As measured, Sn3SSe5 (alloy, P-3m1) has an optical gap of 1.41 eV (300 K, piezoreflectance). Calculations on Sn3SSe5 (space group P3m1) with PBEsol yield a calculated band gap of 0.4 eV.
With PBEsol, we obtain for FeZn13 (space group C2/m) (+1.5% biaxial strain in the (001) plane) a calculated band gap of 0.0 eV.
With PBEsol, we obtain for Ni3IrGeSi3 (space group Pm, No. 6) (-1.5% equibiaxial strain in (001)) a calculated band gap of 0.0 eV.
Calculations on ScAlO3 (space group Cm) with PBE yield a calculated band gap of 4.0 eV.